Computed values

r²SCAN run on FeOF [Pmn2_1, #31] finished: volume = 10.9 Å^3/atom
r2SCAN+rVV10 run on NF3 [P-1] finished: volume = 12.7 Å^3/atom
r²SCAN run on infinite-layer LaNiO2 finished: volume = 13.1 Å^3/atom
HSE run on Rb2Pb2O3 [I2_13, #199] finished: volume = 24.6 Å^3/atom
r²SCAN run on Mn4B4H [Pmm2, #25] finished: volume = 7.8 Å^3/atom
r2SCAN+rVV10 run on LiGa3SnP4 [P6_3mc, #186] finished: volume = 21.3 Å^3/atom
HSE run on irarsite (IrAsS) [P2_13, #198] finished: volume = 16.1 Å^3/atom
r²SCAN run on Ba2Fe4OS5 [Pmc21] finished: volume = 21.4 Å^3/atom
r2SCAN+rVV10 run on Mg3H4O [P3m1] finished: volume = 10.5 Å^3/atom
GGA-PBEsol run on Mo3O7F2 [Amm2, #38] finished: volume = 14.0 Å^3/atom
r²SCAN run on Re6RuOs [Pmm2, #25] finished: volume = 14.5 Å^3/atom
GGA-PBEsol run on Al2SiO5 [I4_1/amd, #141] finished: volume = 10.0 Å^3/atom [expt.: Al2SiO5 (P-1): volume = 9.17 Å³/atom (diffraction)]
r2SCAN+U run on Li3Ag4Fe2Cr3O16 [Cm, #8] finished: volume = 11.6 Å^3/atom
HSE run on TiTa3O6 [R-3], no spin finished: volume = 13.0 Å^3/atom
r²SCAN run on Au4Be3 [P4/mmm] finished: volume = 14.0 Å^3/atom
r²SCAN run on ThOTe [P4/nmm, #129], non-spin-polarized finished: volume = 24.4 Å^3/atom [expt.: ThOTe (P4/nmm): volume = 21.27 Å³/atom (100 K, diffraction)]
HSE run on LiBaF3 [Pm-3m] finished: volume = 12.8 Å^3/atom
r2SCAN+rVV10 run on RbCuSe4 [P2_12_12_1, #19] finished: volume = 26.5 Å^3/atom
r2SCANh run on Cs3AsTe4 [Pnma, #62] finished: volume = 47.1 Å^3/atom
r²SCAN run on SrPbTi2O6 [Fm-3m, #225] finished: volume = 12.1 Å^3/atom
r²SCAN run on BaCaMgWN4 [P2_1/c, #14] finished: volume = 15.5 Å^3/atom
r2SCAN+rVV10 run on Mo2Tc [I4/mmm] finished: volume = 15.1 Å^3/atom
HSE run on MgGa2SiN4 [I-42m] finished: volume = 10.9 Å^3/atom
HSE run on zircon-type ScPO4 [I4_1/amd, #141] finished: volume = 10.5 Å^3/atom [expt.: volume = 10.50 Å³/atom (diffraction)]